| formula | symmetry | case | lab value | method | remark | result |
|---|---|---|---|---|---|---|
| CuIn2Sn2 | C2/c | neutral Cu vacancy, 30-atom cell, from the pure elements | - | DFT (r2SCAN) | doubtful: it includes the strain energy of another functional's geometry | formation energy 0.36 eV |
| (100) ordered Ga<sub>0.2</sub>Al<sub>0.8</sub>P<sub>0.8</sub>As<sub>0.2</sub> surface | Imm2 | d<sub>slab</sub> = 3.9 Å | - | N12-SX | - | electron affinity 3.35 eV |
| AuSnSb | F-43m | neutral Cu interstitial, 24-atom cell | - | SCAN+rVV10 | - | density of states within about 0.4 eV of the Fermi level 0.361 states/eV per atom |
| Cs2CaCdI6 | - | (10-10) film, about 7 Å thick | - | DFT (PBEsol) | - | electron affinity 2.81 eV |
| Ni | R-3m | - | Ni (Fm-3m): ordered moment 0.6 μB (for Ni, reduced to saturation at 0 K) | HISS | doubtful: the cells may be in different spin or electronic states, so their differences needn't come from the stated change | density of states within about 0.2 eV of the Fermi level 0.208 states/eV per atom; spin polarisation near the Fermi level -3.14 %; largest spin moment on one atom 1.020 μB |
| (10-10) Ag<sub>2</sub>CaGa surface | R-3m | d<sub>slab</sub> = 7.8 Å | - | DFT (PBEsol) | - | surface energy 0.83 J/m² |
| (100) ordered In<sub>0.8</sub>Al<sub>0.2</sub>As surface | I-4 | d<sub>slab</sub> = 4.7 Å | - | BEEF-vdW | doubtful: it includes the strain energy of another functional's geometry | surface energy 0.82 J/m² |
| CoMnPtTi | F-43m | Hf<sub>Ti</sub> defect, site fraction 1/8 | - | optPBE-vdW | - | density of states within about 0.4 eV of the Fermi level 0.911 states/eV per atom; spin polarisation near the Fermi level -15.50 %; net spin moment of the cell 41.81 μB; largest spin moment on one atom 3.526 μB |
| Cs<sub>2</sub>PdTe<sub>2</sub> | C2/m | - | - | DFT (PBEsol) | - | volume 37.2 Å³ per atom |
| Hf<sub>2</sub>O<sub>7</sub>Sr<sub>3</sub> | Ccce | - | - | DFT (r2SCAN) | - | formation energy -3.53 eV per atom |
| CdCsN<sub>3</sub>O<sub>6</sub> | R3 | S<sub>N</sub> defect, 16.7% S doping | - | DFT (PBEsol) | - | computed gap between filled and empty levels 0.531 eV |
| ordered CdSe<sub>0.75</sub>Te<sub>0.25</sub> | Pm | H<sub>i</sub><sup>0</sup> defect, relative to the pure elements, supercell of 32 atoms | - | rev-vdW-DF2 | doubtful: it includes the strain energy of another functional's geometry | formation energy 1.79 eV |
| AgAsRb<sub>2</sub>S<sub>4</sub> | P-1 | V<sub>Ag</sub><sup>0</sup> defect, relative to the pure elements, supercell of 32 atoms | - | rev-vdW-DF2 | doubtful: it includes the strain energy of another functional's geometry | formation energy 1.13 eV |
| W3Rh5 | Amm2 | neutral W vacancy (site 3 of 3), 32-atom cell, Rh-rich | - | MACE-MPA-0 (machine-learned potential) | - | formation energy 1.70 eV |
| AuBaSb | P6<sub>3</sub>/mmc | Au<sub>Sb</sub><sup>0</sup> defect, relative to the pure elements, supercell of 24 atoms | - | DFT (r2SCAN) | - | formation energy 1.13 eV |
| V2HfMoO8 | Cmm2 | (100) surface, 9.8 Å film | - | DFT (r2SCAN) | - | net magnetic moment 0.17 μB per atom |
| AsGa<sub>2</sub>In<sub>5</sub>P<sub>6</sub> | Cm | Cd<sub>In</sub> defect (site 1 of 5), 20% Cd doping | - | DFT (r2SCAN) | - | lattice constant a 13.55 Å; lattice constant b 4.070 Å; lattice constant c 12.44 Å; mean distance from the doped site to its 4 nearest neighbours 2.576 Å; change in volume per atom -0.417 % |
| rutile O<sub>2</sub>Ti | P4<sub>2</sub>/mnm | Co<sub>Ti</sub> defect, site fraction 1/16 | - | DFT (PBEsol) | - | net spin moment of the cell 1 μB; largest spin moment on one atom 0.685 μB |
| BrCsF | I4/mmm | - | - | DFT (r2SCAN) | - | volume 30.9 Å³ per atom |
| CsCl-type LiTl | - | - | volume 20.32 Å³/atom (diffraction) | DFT (PBEsol) | - | volume 20.0 Å³ per atom |
| MgMoO<sub>6</sub>Ra<sub>2</sub> | Fm-3m | Mo<sub>i</sub><sup>0</sup> defect, relative to the pure elements, supercell of 30 atoms | - | hybrid DFT (HSE06) | doubtful: it includes the strain energy of another functional's geometry | formation energy 7.38 eV |
| (10-10) Ag<sub>2</sub>AlY<sub>3</sub> surface | P-3m1 | d<sub>slab</sub> = 8.7 Å | - | DFT (PBEsol) | - | density of states within about 0.2 eV of the Fermi level 0.853 states/eV per atom |
| CrPS<sub>3</sub>Te | C2/m | ultrathin sheet, layer count 2 | - | mTASK | - | mean electron effective mass 1.22 electron masses |
| C15b LaMgNi<sub>4</sub> | - | V<sub>Mg</sub><sup>0</sup> defect, relative to the pure elements, supercell of 24 atoms | - | DFT (PBEsol) | - | formation energy 0.78 eV |
| BaIn<sub>5</sub>Pt | P4/mmm | Pt<sub>In</sub><sup>0</sup> defect (3-fold site), supercell of 28 atoms | - | DFT (r2SCAN) | - | mean outward shift of the defect site's first shell of neighbours -0.111 Å; largest shift of a host atom 0.667 Å |
| MgSr<sub>5</sub>Zn<sub>2</sub> | Fmmm | La<sub>Sr</sub> defect (9-fold site), site fraction 1/20 | - | DFT (r2SCAN) | - | substitution energy 0.19 eV |
| Na<sub>2</sub>O | P4<sub>2</sub>/mnm | - | - | WC | - | computed band gap 1.11 eV |
| BaBiCu | P6<sub>3</sub>/mmc | V<sub>Ba</sub><sup>0</sup> defect, supercell of 24 atoms | - | hybrid DFT (HSE06) | - | computed gap between filled and empty levels 0.000 eV |
| GeTaTi | P-62m | - | - | optPBE-vdW | - | volume 16.6 Å³ per atom |
| (11-20) AlAuNb surface | P-6m2 | d<sub>slab</sub> = 6.6 Å | - | r2SCAN+D3(BJ)+SOC | - | density of states within about 0.2 eV of the Fermi level 0.748 states/eV per atom |
| AgPd<sub>12</sub>Sn<sub>3</sub> | P4/mmm | B<sub>i</sub><sup>0</sup> defect, relative to the pure elements, supercell of 32 atoms | - | MS0 | doubtful: it includes the strain energy of another functional's geometry | formation energy -0.65 eV |
| Zr2PdGe2 | P4/mbm | - | - | BEEF-vdW | - | density of states within about 0.4 eV of the Fermi level 0.489 states/eV per atom |